Calculated properties

r2SCAN run on NaSb3O8 in P21/c finished: bulk modulus K = 157 GPa
r2SCAN run on WSi in No. 129 finished: bulk modulus K = 257 GPa
r2SCAN+rVV10 run on SnCa2BaCsSb in No. 129 finished: bulk modulus K = 24 GPa
r2SCAN run on Sc13S16 in R-3m finished: bulk modulus K = 69 GPa
r2SCAN+rVV10 run on In5Te in No. 164 finished: bulk modulus K = 41 GPa
r2SCAN run on TiSnO4 in P2/c finished: bulk modulus K = 216 GPa
r2SCAN run on Pd2PTe3 in P-3m1 finished: bulk modulus K = 46 GPa
r2SCAN run on CoMnRbAs2 in No. 119 finished: bulk modulus K = 34 GPa
r2SCAN+rVV10 run on Sc6Ge5Se18 in P-3m1 finished: bulk modulus K = 29 GPa
r2SCAN run on Ti11ZrO24 in No. 8 finished: bulk modulus K = 194 GPa
r2SCAN run on NbTh2LaO8 in No. 121 finished: bulk modulus K = 129 GPa
r2SCAN+rVV10 run on BiCsO2 in No. 57 finished: bulk modulus K = 18 GPa
r2SCAN+rVV10 run on ZnInO4B in No. 62 finished: bulk modulus K = 157 GPa
r2SCAN run on manganese aluminum in No. 62 finished: bulk modulus K = 98 GPa
r2SCAN+rVV10 run on ordered Ba0.5Sr0.5Te0.5Se0.5 in No. 160 finished: bulk modulus K = 38 GPa
r2SCAN+rVV10 run on barium superoxide in No. 194 finished: bulk modulus K = 62 GPa
r2SCAN run on CaMnO3 in Pnma finished: bulk modulus K = 199 GPa; vs expt.: bulk modulus 171 GPa (orthorhombic perovskite, powder, angle-dispersive XRD under pressure)
r2SCAN run on titanium monoboride in No. 71 finished: bulk modulus K = 202 GPa
r2SCAN+rVV10 run on LiKO in No. 129 finished: bulk modulus K = 50 GPa
r2SCAN run on ZnCu2O2 in No. 152 finished: bulk modulus K = 108 GPa
r2SCAN+U run on rubidium uranate in No. 139 finished: bulk modulus K = 59 GPa
r2SCAN+U run on Fe2O3 in Cmc21 finished: bulk modulus K = 58 GPa; vs expt.: Fe2O3 (R-3c): bulk modulus 231 GPa (powder, X-ray diffraction under hydrostatic compression below 30 kbar)
r2SCAN run on Al2BeC2 in No. 164 finished: bulk modulus K = 178 GPa
r2SCAN run on Sc3ZrCo2Ga2 in Pn-3m finished: bulk modulus K = 103 GPa
PBEsol run on Ta4CN3 in No. 194 finished: bulk modulus K = 352 GPa
PBEsol run on Al3Y2La3O12 in No. 230 finished: bulk modulus K = 145 GPa
r2SCAN run on CuBS2 in Pna21 finished: bulk modulus K = 121 GPa
r2SCAN+rVV10 run on Sn2Mg4Te3I6 in No. 164 finished: bulk modulus K = 22 GPa
r2SCAN run on IrRuFeGe in No. 129 finished: bulk modulus K = 243 GPa
r2SCAN run on Mo3ReSi8 in Pmn21 finished: bulk modulus K = 211 GPa
r2SCAN run on Na26ScNb7O32 in P1 finished: bulk modulus K = 73 GPa
r2SCAN+rVV10 run on Sm(SeO4)(OH) in P-1 finished: bulk modulus K = 67 GPa